First-principles data

compound & symmetry & system & expt. & functional & remark & result \\
\hline
alpha-OsP$_4$ & P2$_1$/c & - & band gap = 0.4 eV (r, CdP4 type, powder, 300 to 500 K, thermal gap, twice the resistivity activation energy, resistivity vs temperature) & DD-r²SCANH & - & calculated largest gap near E$_F$ 1.152 eV; calculated ε(lowest unoccupied) − ε(highest occupied) 1.152 eV \\
ordered In$_{0.4}$Ga$_{0.6}$P$_{0.8}$Sb$_{0.2}$ & P1 & - & - & HISS & - & calculated largest gap near E$_F$ 0.725 eV; calculated ε(lowest unoccupied) − ε(highest occupied) 0.725 eV \\
Mg$_2$ZnS$_3$ & Cc & indium incorporated on the zinc sublattice (In$_{\mathrm{Zn}}$), 1 in every 6 substituted & - & B3LYP & - & calculated largest gap near E$_F$ 2.564 eV; calculated ε(lowest unoccupied) − ε(highest occupied) 0.955 eV; total spin magnetic moment of the cell 1 μB; maximum local spin moment 0.243 μB \\
LiB$_6$C & Amm2 & - & - & DD-r²SCANH & - & calculated largest gap near E$_F$ 2.236 eV; calculated ε(lowest unoccupied) − ε(highest occupied) 2.236 eV \\
Rb$_2$PuCl$_6$ & P$\bar{3}$m1 & bismuth incorporated on the plutonium sublattice (Bi$_{\mathrm{Pu}}$), 25% Bi doping & - & PBEsol+U & doubtful: the moment doesn't fit the electron count, so bands are partly filled on this k-mesh & calculated largest gap near E$_F$ 1.721 eV; calculated ε(lowest unoccupied) − ε(highest occupied) 0.000 eV \\
CdGa$_2$O$_4$ & P$\bar{4}$2m & - & CdGa2O4 (Fd-3m): band gap = 3.5 eV (powder, diffuse reflectance) & r²SCAN+D3(BJ) & - & calculated largest gap near E$_F$ 2.037 eV; calculated ε(lowest unoccupied) − ε(highest occupied) 2.037 eV \\
CsCuBi$_2$S$_4$ & P2$_1$/m & - & - & HSE06 & - & calculated largest gap near E$_F$ 1.215 eV; calculated ε(lowest unoccupied) − ε(highest occupied) 1.215 eV \\
ordered Mg$_{0.25}$Zn$_{0.75}$S$_{0.5}$Te$_{0.5}$ & P3m1 & copper incorporated on the magnesium sublattice (Cu$_{\mathrm{Mg}}$) (next to 3 S and 1 Te), 1 in every 6 substituted & - & r²SCAN+D3(BJ)-ATM & - & calculated largest gap near E$_F$ 0.663 eV; calculated ε(lowest unoccupied) − ε(highest occupied) 0.000 eV \\
Zn$_3$S$_2$Se & I$\bar{4}$m2 & indium incorporated on the zinc sublattice (In$_{\mathrm{Zn}}$) (next to 4 S), 1 in every 15 substituted & - & N12-SX & - & calculated largest gap near E$_F$ 1.955 eV; calculated ε(lowest unoccupied) − ε(highest occupied) 0.212 eV; total spin magnetic moment of the cell 0.990 μB; maximum local spin moment 0.300 μB \\
GaAlO$_3$ & Cm & neutral aluminum vacancy (V$_{\mathrm{Al}}$) (site 3 of 3), calculated in a cell of 30 atoms & GaAlO3 (alloy, R-3c): band gap = 6.45 eV (film, XPS energy-loss onset) & r²SCAN+D4 & - & calculated largest gap near E$_F$ 2.855 eV; calculated ε(lowest unoccupied) − ε(highest occupied) 0.136 eV \\
BaSrTa$_2$O$_7$ & Immm & - & - & HSEsol & - & calculated largest gap near E$_F$ 3.660 eV; calculated ε(lowest unoccupied) − ε(highest occupied) 3.660 eV \\
Al$_7$As$_4$Sb$_3$ & Cm & - & Al7As4Sb3 (alloy, F-43m): band gap = 1.64 eV (film, photocurrent spectrum) & B1WC & - & calculated largest gap near E$_F$ 1.498 eV; calculated ε(lowest unoccupied) − ε(highest occupied) 1.498 eV \\
InCrS$_3$ & - & phosphorus incorporated on the sulfur sublattice (P$_{\mathrm{S}}$) (next to 1 Cr and 2 In) in a sheet, 1 in every 12 substituted & - & HSEsol & - & calculated largest gap near E$_F$ 0.662 eV; total spin magnetic moment of the cell 11 μB; maximum local spin moment 3.097 μB \\
MgHg$_2$Te$_3$ & Cm & selenium incorporated on the tellurium sublattice (Se$_{\mathrm{Te}}$) (next to 2 Hg and 2 Mg), 1 in every 18 substituted & - & GW (G0W0@r²SCAN) & - & calculated largest gap near E$_F$ 0.994 eV; calculated ε(lowest unoccupied) − ε(highest occupied) 0.994 eV \\
Ag2BiAlS4 & Pmn21 & Hg substituting for Ag, 1 in 8 & - & HSE06 & - & calculated largest gap near E$_F$ 1.381 eV; calculated ε(lowest unoccupied) − ε(highest occupied) 0.000 eV \\
Ge2As2Te5 & P-3m1 & - & - & LAK & - & calculated largest gap near E$_F$ 0.231 eV; calculated ε(lowest unoccupied) − ε(highest occupied) 0.231 eV \\
MgSiO$_3$ post-perovskite & - & niobium incorporated on the silicon sublattice (Nb$_{\mathrm{Si}}$), 1 in every 12 substituted & undoped MgSiO3 (enstatite, Pbca): band gap = 8.8 eV (300 K, normal-incidence specular reflectance) & HSEsol & - & calculated largest gap near E$_F$ 2.742 eV; calculated ε(lowest unoccupied) − ε(highest occupied) 2.331 eV; total spin magnetic moment of the cell 1 μB; maximum local spin moment 0.500 μB \\
ZnInF5 & C2/c & neutral In vacancy, 28-atom cell & - & HSE06 & - & calculated largest gap near E$_F$ 4.445 eV; calculated ε(lowest unoccupied) − ε(highest occupied) 0.658 eV; total spin magnetic moment of the cell 3 μB; maximum local spin moment 0.567 μB \\
ordered In$_{0.25}$Ga$_{0.75}$P & P$\bar{4}$m2 & neutral phosphorus antisite on the indium site (P$_{\mathrm{In}}$), calculated in a cell of 32 atoms & - & PBE0+SOC & doubtful & calculated largest gap near E$_F$ 1.240 eV \\
Ag2W2O7 & P-1 & - & - & HSE06 & - & calculated largest gap near E$_F$ 2.862 eV; calculated ε(lowest unoccupied) − ε(highest occupied) 2.862 eV \\
bixbyite La$_2$O$_3$ & - & molybdenum incorporated on the lanthanum sublattice (Mo$_{\mathrm{La}}$) (site 1 of 2), 1 in every 16 substituted & La2O3 (C-form, Ia-3): optical gap = 5.6 eV (film, onset of strong absorption, UV absorption edge) & HISS & doubtful & calculated largest gap near E$_F$ 3.092 eV \\
AlB$_3$P$_4$ & R3m & neutral boron vacancy (V$_{\mathrm{B}}$) (site 2 of 3), calculated in a cell of 32 atoms & - & GFN1-xTB (tight binding) & - & calculated largest gap near E$_F$ 0.681 eV; calculated ε(lowest unoccupied) − ε(highest occupied) 0.000 eV \\
m-LaVO$_4$ & - & tin incorporated on the vanadium sublattice (Sn$_{\mathrm{V}}$), 1 in every 4 substituted & LaVO4 (P21/c): optical gap = 3.4 eV (roughly, from a Tauc plot that assumes an indirect gap, at room temperature, by diffuse reflectance, on a polycrystal) & HSE06 & - & calculated largest gap near E$_F$ 2.487 eV; calculated ε(lowest unoccupied) − ε(highest occupied) 2.487 eV; total spin magnetic moment of the cell 1 μB; maximum local spin moment 0.797 μB \\
chalcopyrite CdSiAs$_2$ & - & palladium incorporated on the silicon sublattice (Pd$_{\mathrm{Si}}$), 1 in every 8 substituted & undoped CdSiAs2 (chalcopyrite, I-42d): band gap = 1.6 eV (298 K) & r²SCAN+rVV10 & - & calculated largest gap near E$_F$ 0.500 eV; calculated ε(lowest unoccupied) − ε(highest occupied) 0.000 eV \\